CrMgSiO4 in Imma, No. 74
functional: r2SCAN+rVV10
highest magnetic moment on any atom: 3.02 Bohr magnetons
saturation magnetization: 0.00 T
energy change from FM to the most stable non-FM ordering: -155 meV per magnetic atom

ZrBeSi in P63/mmc
functional: DFT-PBE
net magnetic moment μ: 0.00 Bohr magnetons per atom

ZnLaNTe in P63mc, No. 186
functional: hybrid DFT (HSE06)
calculated band-gap energy: 2.89 eV

BiSeI in P3m1, No. 156
functional: DFT (r2SCAN)
average volume per atom: 36.6 Å^3/atom
expt.: BiSeI (Pnma): volume = 32.34 Å³/atom (293 K, diffraction)

SnTl2Te2 in Cm, No. 8, NSP calculation
functional: r2SCAN+rVV10
calculated smallest direct band-gap energy Eg,dir: 0.77 eV

PbAu3K2 in P63/mmc, No. 194
functional: DFT (r2SCAN)
average volume per atom: 25.7 Å^3/atom

Nb3RbO2N4 in Immm, No. 71
functional: r2SCAN+rVV10
G: 37 GPa
Young's modulus of elasticity: 95 GPa

CrFeF6 in R-3, No. 148
functional: r2SCAN+U
average volume per atom: 12.0 Å^3/atom

elpasolite FeKCs2F6
functional: DFT (r2SCAN)
average volume per atom: 18.5 Å^3/atom

BaSbP in P21/m
functional: r2SCAN+rVV10
average volume per atom: 30.5 Å^3/atom

Mg5CaN4 in P-3m1, No. 164
functional: DFT (r2SCAN)
ρ: 2.95 g cm⁻³
energy above the lowest-energy combination of other phases: 72 meV per atom
atomization energy per atom: 3.86 eV atom⁻¹

TlAuS2 in C2/c
functional: hybrid DFT (HSE06)
calculated smallest direct band-gap energy Eg,dir: 1.33 eV

CsGaSe2 in I-4m2
functional: r2SCAN+rVV10
average volume per atom: 29.1 Å^3/atom

ClO2 in Pbca
functional: r2SCAN+D4
enthalpy of formation: 0.11 eV atom⁻¹

MnRuAl in Cmmm
functional: DFT (r2SCAN)
enthalpy of formation: -0.51 eV atom⁻¹

NiRb2O2 in I4/mmm, No. 139
functional: r2SCAN+rVV10
net magnetic moment μ: 0.00 Bohr magnetons per atom

Fe2N2H6S3 in Cm, No. 8
functional: DFT (r2SCAN)
net magnetic moment μ: 0.00 Bohr magnetons per atom

MnTl2S6 in R-3, No. 148
functional: DFT (r2SCAN)
net magnetic moment μ: 0.00 Bohr magnetons per atom

AuLi3O in Pm-3m, No. 221
functional: DFT (r2SCAN)
average volume per atom: 12.1 Å^3/atom

Nb2KRbO6 in Imm2, No. 44, NSP calculation
functional: r2SCANh
average volume per atom: 13.3 Å^3/atom

CuPt2Fe in Cmmm, No. 65
functional: DFT (r2SCAN)
average volume per atom: 13.7 Å^3/atom

jadeite-type AlNaGe2O6
functional: G0W0 from r2SCAN
calculated minimum direct gap minus fundamental gap from G0W0, excluding exciton binding: 0.27 eV

PtPb2I6 in P21/c, No. 14
functional: hybrid DFT (HSE06)
calculated band-gap energy: 2.26 eV

VKCs2F6 in I4/mmm, No. 139
functional: DFT-PBE
average volume per atom: 19.5 Å^3/atom
expt.: VKCs2F6 (Fm-3m): volume = 18.51 Å³/atom (diffraction)